DFT results

Tl2HgSiSe4 (I-42m), at 2 GPa; HSE; theoretical bandgap energy 1.26 eV
SnZrSSe3 (P3m1); HSE06+D3(BJ); theoretical bandgap energy 0.90 eV
KCuCl2 (I-42d), (001)-plane biaxial strain: -1.5%; DD-RSH-CAM; theoretical bandgap energy 5.38 eV
HfZrTa2Se8 (C2/m); HSE06+D3(BJ); theoretical bandgap energy 0.00 eV
CaTlSbBr2Cl4 (C2); GGA-PBEsol; theoretical bandgap energy 2.81 eV
Al3B2N4Sb (R3m); HSE; theoretical bandgap energy 0.00 eV
In2Sb2TeSe5 (Pm); HISS; theoretical bandgap energy 0.74 eV
Cd2HgS2Te (P3m1); DFT-LDA; theoretical bandgap energy 0.00 eV
Pt2AgB (P-3m1); GGA-PBEsol; theoretical bandgap energy 0.00 eV
δ′-NbN, under biaxial strain of +1% in the (11-20) plane, other dimensions fixed; HSE; theoretical bandgap energy 0.00 eV; vs observed: unstrained NbN (Fm-3m): band gap = 0 eV (a metal, no gap)
Au4Sc (I4/m); optPBE-vdW; theoretical bandgap energy 0.00 eV
wolframite-type NiMoO4, (010)-plane biaxial strain: +2%; HSE12s (remark: not the ground state); theoretical bandgap energy 3.83 eV; vs observed: unstrained NiMoO4 (P2/c): band gap = 1.7 eV (polycrystal, 295 K, optical reflectance edge)
MgO (P3m1), [1-100], [11-20] shear strain component = +3.6%; GGA-PBEsol; theoretical bandgap energy 3.43 eV; vs observed: unstrained MgO (Fm-3m): band gap = 7.8 eV
Te2Se (P63mc), at 1.5 GPa; HSE06+D3(BJ); theoretical bandgap energy 0.55 eV
InAl2BAs4 (Amm2); HSE; theoretical bandgap energy 0.64 eV
Na4LiInO4 (C2); r²SCAN; theoretical bandgap energy 1.39 eV
α-SrSiO3 (C2/c), -1.6% biaxial strain in the (100) plane; r2SCAN50; theoretical bandgap energy 9.72 eV
HRhO2 (Pmn21); HSE12; theoretical bandgap energy 3.15 eV
Cd3PBrI2 (Pm), on the lattice of Cd3PClI2; DSH; theoretical bandgap energy 2.87 eV
Ra2YMoO6 (Fm-3m), (001)-plane biaxial strain: +0.75%; GAM; theoretical bandgap energy 0.00 eV
TiSe3 (Cmcm); rev-vdW-DF2; theoretical bandgap energy 0.00 eV
Ga4N3P (P-43m); DFT-LDA; theoretical bandgap energy 0.00 eV
In4SbP3 (Pm-3m); SCAN+rVV10; theoretical bandgap energy 0.00 eV
CsBaAs (P4/nmm), lattice parameters set to CsBaP values; GGA-PBEsol; theoretical bandgap energy 0.80 eV